AlN2Y (#156), -0.5% biaxial strain in the (10-10) plane; DD-RSH-CAM; calculated band gap: 3.14 eV
CNbTi2 (#12); HISS; lowest optical phonon at the zone centre (negative if imaginary): 47.69 cm⁻¹
AlGa5Sb6 (#156); PET-OMAD-S+D3(BJ) (machine-learned potential); formation energy: -0.06 eV per atom
InN6Sc2Y3 (#12), +3.6% uniaxial strain along [010]; DFT (PBEsol) (remark: doubtful); mean electronic relative permittivity: 10.33; long-wavelength refractive index (mean over directions): 3.213
Rh5Sn (#65); HISS; calculated band gap: 0.00 eV
CsCuSi2 (#131); HSE06 hybrid DFT; calculated smallest direct gap: 1.342 eV
GaMoW (#107); HSE12s+SOC; volume: 15.2 Å³ per atom
CsFr2H3 (#139); r2SCAN meta-GGA; electron effective mass: 0.42 electron masses
K4SeTe (#123); r2SCAN meta-GGA; formation energy: -1.25 eV per atom
Cd5SSe4 (#160); r2SCAN meta-GGA (remark: without LO-TO splitting); highest zone-center phonon: 276 cm⁻¹
InN4ScY2 (#123); BEEF-vdW; shear modulus (Hill average): 110.9 GPa; Young's modulus (Hill average): 269.3 GPa; elastic constant C11: 286.1 GPa; elastic constant C12: 92.27 GPa; elastic constant C13: 89.53 GPa; elastic constant C33: 298.0 GPa
Mg2LaNbO6 (R3); HSE06 hybrid DFT; calculated smallest direct gap: 5.274 eV
Na2PbS2 (P-3m1); mTASK; hole mass (harmonic mean over directions): 1.329 m_e
O6TaVZr (#102); DFT (PBEsol); magnetic moment: 0.22 μB per atom
Ta4W5 (#12); HSE06 hybrid DFT; volume: 16.7 Å³ per atom
Al2CrNSc (#123); PET-OMat-S (machine-learned potential); shear modulus (Hill average): 34.42 GPa; Young's modulus (Hill average): 93.03 GPa; elastic constant C11: 121.8 GPa; elastic constant C12: 78.36 GPa; elastic constant C13: 84.72 GPa; elastic constant C33: 250.4 GPa
Mo2Rh3RuSi2 (#107), -2.4% uniaxial strain along [110]; DFT (PBEsol); density of states within about 0.2 eV of the Fermi level: 0.447 states/eV per atom; energy relative to the unstrained cell: 11.41 meV/atom; uniaxial stress, positive in tension: -11.91 GPa
Sc3Pb (P63/mmc); r2SCAN meta-GGA; volume: 23.5 Å³ per atom
Sc3AuGa2AlGe2 (Amm2); r2SCAN+SOC; formation energy: -0.70 eV per atom
GaIO6Si (#149); r2SCAN+rVV10; hole mass (harmonic mean over directions): 0.868 m_e
D022 Ni3V, -0.8% uniaxial strain along [001]; r2SCAN meta-GGA; lattice constant a: 3.500 Å; lattice constant c: 7.073 Å; density: 8.703 g/cm³; mean distance to the nearest neighbour: 2.475 Å; shortest distance from Ni to its first shell of neighbours: 2.475 Å; longest distance from Ni to its first shell of neighbours: 2.488 Å; vs experiment: unstrained Ni3V (I4/mmm): a = 3.543, c = 7.221 Å
AlB2LuO6 (#148); r2SCAN meta-GGA (remark: doubtful); hole mass (harmonic mean over directions): 2.294 m_e
PtGeSi (P4/nmm); r2SCAN meta-GGA; density: 9.594 g/cm³; mean distance to the nearest neighbour: 2.525 Å; lattice constant a: 4.128 Å; lattice constant c: 6.008 Å; mean distance from the Ge site to its 10 nearest neighbours: 2.827 Å
K4AgCl5 (R-3m); optPBE-vdW (remark: doubtful); hole mass (harmonic mean over directions): 2.575 m_e
Y2GeMoO8 (I-4); DFT (PBEsol); volume: 11.8 Å³ per atom
Ta2GaC (R3m); r2SCAN meta-GGA; phonon-limited resistivity at 300 K: 15.9 μΩ cm
Ga2SeTe (#160); PBEsol+D3 (remark: without LO-TO splitting); highest zone-center phonon: 303 cm⁻¹
Na2PbGeTe2Se2 (Fmm2); r2SCAN meta-GGA; hole mass (harmonic mean over directions): 0.458 m_e; highest zone-centre vibration of the computed cell: 265.5 cm⁻¹; energy of mixing from Na2PbGeSe4 and Na2PbGeTe4 in the Cm structure: -1.297 meV/atom
Br6CaNa2Sn (#146); MACE-MPA-0 (machine-learned potential); elastic constant C44: 9.58 GPa; Poisson's ratio (Hill average): 0.323; longitudinal speed of sound in a polycrystal: 2.947 km/s; transverse speed of sound in a polycrystal: 1.507 km/s; elastic Debye temperature: 156.6 K
CaGaGeH (#156); PBE0; calculated smallest direct gap: 2.390 eV
NTi4 (#221); DFT (PBEsol); volume: 14.0 Å³ per atom
CTi2Zr (#12); optB88-vdW; density of states within about 0.2 eV of the Fermi level: 0.920 states/eV per atom